Calculated properties

| Crystal | Symmetry | System | Theory | Remark | Result | lab value |
|---|---|---|---|---|---|---|
| Zr3HfO8 | I-42m | Ta(Zr) center (site 1 of 2), 1/12 substitution | DFT (PBE) | doubtful: the moment doesn't fit the electron count, so bands are partly filled on this k-mesh | total magnetic moment per cell 0.828 μ_B; largest single-site spin moment (m_max) 0.590 μ_B | - |
| TiAl | P-6m2 | (11-20) surface, 7.1 Å film | r2SCAN meta-GGA | doubtful: it includes the strain energy of another functional's geometry | γ_surf 1.6 J m-2 | - |
| (0001) t-Te surface | - | thickness t = 17.9 Å | PET-OMat-S (machine-learned potential) | - | γ_surf 0.4 J m-2 | - |
| Sb3GaSe4Te2 | Cm | - | r2SCAN+D3(BJ) | - | mean interlayer d-spacing 9.679 Å | - |
| (001) tetragonal MoO2 surface | - | thickness t = 6.3 Å | DFT (PBEsol) | - | DOS within ~0.2 eV of EF 0.322 states/eV per atom | - |
| SnZrSe4 | C2/m | two-dimensional (2D) nanosheet, thickness of 2 layers | PBE+D3(BJ) | - | average nearest-neighbour interatomic distance 2.696 Å; vertical distance between the top and bottom atoms 9.345 Å; mean interlayer d-spacing 6.129 Å | - |
| BiY4SbS3 | P-6m2 | - | DFT (PBEsol) | - | atomic volume 27 Å³ per atom | - |
| α-Ti | P63/mmc | Zr(Ti) center, 1/36 substitution | optB88-vdW | doubtful: it includes the strain energy of another functional's geometry | substitution energy 0.2 eV | - |
| TaHfC2 | R-3m | - | DFT (PBE) | - | a 3.226 Å; c lattice constant 31.62 Å | - |
| Hg3CdTe4 | Pmm2 | Li(Hg) center (site 1 of 4), 1/12 substitution | WC | doubtful: it includes the strain energy of another functional's geometry | substitution energy -0.9 eV | - |
| BN | P-6m2 | two-dimensional (2D) nanosheet, 1L | r2SCAN+rVV10 | - | theoretical Eg 5.2 eV | BN (P-6m2): optical gap 5.83 eV (film, 1 layer, UV-vis absorption) |
| Sn3GeS8 | P2/m | sheet, 2 layers | PBE0@PBE | - | theoretical lowest direct bandgap 2.743 eV | - |
| SnMg2SiO6 | R3 | - | DFT (PBEsol) | - | vt (polycrystal) 4.474 km/s; Debye characteristic temperature from elastic data 686.9 K | - |
| TaSi5C6 | P3m1 | Al(Si) center (site 4 of 5), 1/20 substitution | DFT (PBEsol) | - | substitution energy 0.9 eV | - |
| (100) Ni5Pd surface | C2/m | thickness t = 18.6 Å | EAM (force field) | - | γ_surf 1.7 J m-2 | - |
| Ruddlesden–Popper NiK2F4 | - | neutral V(K) center, 28-atom supercell | DFT (PBE) | - | theoretical energy separation between the highest filled and lowest empty states 0.000 eV | - |
| (100) Bi2Pt surface | I4/mmm | thickness t = 8.5 Å | DFT-LDA | doubtful: it includes the strain energy of another functional's geometry | γ_surf 0.8 J m-2 | - |
| 3C-SiC | - | - | optB88-vdW | - | mixing energy relative to C and Si in the Fd-3m structure -295.4 meV/atom | - |
| RuAl | P213 | - | PET-OMat-S (machine-learned potential) | - | heat of formation -0.5 eV atom⁻¹ | RuAl (Pm-3m): formation enthalpy -120 kJ/mol |
| FeBi2LaO6 | R3 | Mg(Bi) center (6-fold site), 1/8 substitution | DFT-LDA | - | total magnetic moment per cell 19 μ_B; largest single-site spin moment (m_max) 4.060 μ_B | - |
| thortveitite-type In2Si2O7 | - | neutral V(Si) center, 33-atom supercell | HSE06@PBE | doubtful | theoretical widest band gap in the vicinity of the Fermi level 1.211 eV; total magnetic moment per cell 4 μ_B | - |
| HfSeTe | P3m1 | two-dimensional (2D) nanosheet, thickness of 2 layers | rev-vdW-DF2 | doubtful: it includes the strain energy of another functional's geometry | cleavage energy 0.3 J m-2 | - |
| (110) chalcopyrite MgSiAs2 surface | - | thickness t = 10.5 Å | DFT (PBEsol) | - | CBM depth below vacuum 4.3 eV | - |
| W2Ti2C3Si | P-3m1 | Nb substituting for W (6-fold site), 8.33% Nb | DFT (PBE) | - | DOS within ~0.4 eV of EF 0.394 states/eV per atom | - |